SrGa2P2 (space group R-3m, No. 166) by HSE06 hybrid DFT => V/N 22.5 Å³/atom
(010)-oriented SrAlSiN3 surface (space group Cc, No. 9) by r2SCAN meta-GGA => surface energy σ 1.49 J m-2
Ti2V4O9 (space group P-3c1, No. 165) by Boltzmann equation in r2SCAN+U => κ_C/(κ_P + κ_C) at T = 300 K (r2SCAN+U phonon BTE) 4.09 %, mean relative phonon linewidth at 300 K (r2SCAN+U) 1.0 %
Zn4Ta2O9 (space group P-3c1, No. 165) by r2SCAN with the gap of HSE06, with independent particles => optical constant k of the film at 633 nm 0.00, refractive index n of the film at 633 nm 2.08
PbTi(BO3)2 (space group R-3, No. 148) by r2SCAN with independent particles and HSE06's gap => constringence 22.4, polarization anisotropy of the absorption onset 0.03 eV, IPA optical dielectric constant 4.26, theoretical maximum solar cell efficiency for a film 500 nm thick 0.0 %, abs. coeff. (589 nm) 0.00 per μm
TlI (space group Fm-3m, No. 225) by a photodiode's simulation (drift-diffusion, with HSE06's gap and AMSET on r2SCAN's bands) => bandwidth (BW) as a photodiode 1.40 GHz, bandwidth-efficiency product 1.40 GHz, photodiode saturation current density 98.4 A/cm², quantum efficiency at a wavelength of 193 nm 100 %
LuAuS2 (space group P63/mmc) by r2SCAN meta-GGA => density 7.22 g/cm³, E_compound − E_competing phases 37 meV atom⁻¹, cohesive energy per atom 4.87 eV/atom
ordered Ga0.5Al0.5Sb (space group P-4m2, No. 115), temperature: 300, grain: 20 by HSE06 hybrid DFT => phonon thermal conductivity along c at 300 K from Boltzmann transport calculations with the HSE06 hybrid functional 43.04 W m⁻¹ K⁻¹
InAl2P3 (space group Cc, No. 9) by TASK => theoretical E_g 2.57 eV
Bi4CdO9 (space group P2/c, No. 13), temperature: 300 by Boltzmann equation in PET-MAD, on a structure that the potential relaxed and DFT didn't => directionally averaged lattice contribution to the thermal conductivity at 300 K (MLFF + BTE) 1.01 W m⁻¹ K⁻¹, largest principal value of the lattice thermal conductivity tensor at 300 K (machine learning interatomic potential, phonon BTE) 1.08 W m⁻¹ K⁻¹, lattice thermal conductivity along the least conductive direction at 300 K (BTE, machine-learned potential) 0.93 W m⁻¹ K⁻¹, lattice thermal conductivity anisotropy ratio κ_max/κ_min at 300 K (BTE, machine-learned potential) 1.17, directionally averaged lattice thermal conductivity κ_L of the isotopically pure crystal at 300 K from the phonon BTE with an ML potential 1.01 W m⁻¹ K⁻¹, mean relative phonon linewidth at 300 K (BTE, machine-learning potential) 5.43 %
Zn2GeTe4 (space group I-4, No. 82) by HSE06 hybrid DFT => V/N 30.4 Å³/atom
TbAl2Si2 (space group P-3m1), (0001) surface by r2SCAN+rVV10 => surface energy σ 1.04 J m-2
Ba4Nb2O9 (space group P-3c1, No. 165) by r2SCAN, of the electrons alone, at long wavelengths => Δn 0.081, refractive index 1.989
Sn3SbTe2 (space group Immm, No. 71) by Meep, on r2SCAN+rVV10 => extinction ratio of the wire-grid polariser at a wavelength of 248 nm 8.6 dB, transmission of the wire grid at 248 nm 34 %
HfRh2 (space group Cmmm) by r2SCAN meta-GGA => ħω_p (r²SCAN) 4.71 eV, line resistivity at 8 nm linewidth and 300 K (square cross-section, r2SCAN) 17.7 micro-ohm cm, electrical resistivity due to phonon scattering at 77 K, calculated with Ziman's formula and the r2SCAN functional 2.52 micro-ohm cm, electron transport lifetime τ_tr at 300 K (Drude model, r2SCAN) 14.4 fs, r2SCAN relative temperature coefficient of the electron-phonon resistivity, d(ln ρ)/dT, at 300 K 0.358 % per K, ratio of the resistivity along the least conductive direction to that along the most conductive 2.41
beta-Si3N4 (space group P63/m, No. 176), temperature: 300 by r2SCAN meta-GGA => c-axis phonon thermal conductivity κ_ph at T = 300 K (Boltzmann transport equation, r²SCAN meta-GGA) 316.72 W m⁻¹ K⁻¹; vs measured: thermal conductivity 180 W/(m K) (β, single crystal, along c, single grain within a sintered ceramic, thermoreflectance microscopy)
2H-WS2 by HSE06 hybrid DFT => theoretical minimum vertical gap between the valence and conduction bands 2.29 eV, theoretical band gap with SOC 1.49 eV; vs measured: smallest direct gap 1.97 eV (spectroscopic ellipsometry), band gap 1.4 eV (layered van der Waals crystal, 300 K, ionic liquid-gated ambipolar transistor transfer curves)
(21-31)-oriented Sc3AlO6 surface (space group R-3, No. 148) by r2SCAN meta-GGA => surface energy σ 1.50 J m-2
Al2Ge4O11 (space group P-1, No. 2) by DD-RSH-CAM with spin-orbit coupling => theoretical E_g 6.21 eV
GdIrIn (space group P-62m, No. 189) by r2SCAN meta-GGA => theoretical E_g 0.00 eV
Ta3VS6 (space group P6322, No. 182) by r2SCAN+rVV10 (remark: the magnetic order is undecided) => magnetic moment 0.00 μB per atom
ordered BiSbTe1.5Se1.5 (space group R3m, No. 160) by HSE06+D3 => theoretical minimum vertical gap between the valence and conduction bands 0.37 eV, density 7.40 g/cm³, E_compound − E_competing phases 1 meV atom⁻¹
AgCuCdSiTe4 (space group I-4) by r2SCAN meta-GGA => theoretical E_g 0.62 eV
GdTiTaO6 (space group P312, No. 149) by r2SCAN+U => V/N 12.7 Å³/atom
Mg3CdTe4 (space group P-43m) by r2SCAN+rVV10 => hydrostatic charge constant (d_h) 0.0 pC/N, largest shear piezoelectric strain constant 7.22 pC/N, k²_max (thickness-shear mode) 1.4 %
Mg4ZnSe5 (space group R3m) by r2SCAN, harmonic => maximum phonon frequency (r2SCAN) 344 cm^-1, lowest r2SCAN vibrational frequency among modes that double the unit cell (negative for an imaginary mode) 18 cm^-1, upper bound of the lowest-frequency phonon gap divided by its lower bound (r²SCAN calculation, 1 without a gap) 1.199
Ho5GaS4 (space group I4/m, No. 87) by r2SCAN meta-GGA => modulus of elasticity in shear 59 GPa, Young's modulus 145 GPa
Al8SiO14 (space group Pmc21) by r2SCAN meta-GGA => modulus of elasticity in shear 74 GPa, Young's modulus 184 GPa
ScAl7N8 (space group Cm) by r2SCAN meta-GGA => κ_lat along the a axis at 300 K from the phonon Boltzmann equation in r2SCAN 98.12 W m⁻¹ K⁻¹, κ_lat,b (300 K, BTE, r2SCAN) 105.32 W m⁻¹ K⁻¹, c-axis phonon thermal conductivity κ_ph at T = 300 K (Boltzmann transport equation, r²SCAN meta-GGA) 101.06 W m⁻¹ K⁻¹, phonon mean free path at 50% cumulative lattice thermal conductivity at 300 K (BTE, r2SCAN) 266.5 nm, average lattice thermal conductivity κ_L at 300 K without isotope scattering (Boltzmann transport equation, r2SCAN) 102.59 W m⁻¹ K⁻¹, four-phonon (4ph) share of scattering among the phonons responsible for heat transport at 300 K from the Peierls–Boltzmann equation in r2SCAN 1.8 %
ordered Mg0.25Zn0.75O (space group R3m, No. 160) by r2SCAN meta-GGA => V/N 11.8 Å³/atom
Hf2IrGe (space group P21/m) by r2SCAN meta-GGA => density 13.77 g/cm³, E_compound − E_competing phases 24 meV atom⁻¹, cohesive energy per atom 6.81 eV/atom, density of states at the Fermi level 0.66 per eV per atom
(001)-oriented CaAu10Al2 surface (space group Fmmm, No. 69) by r2SCAN meta-GGA => surface energy σ 0.94 J m-2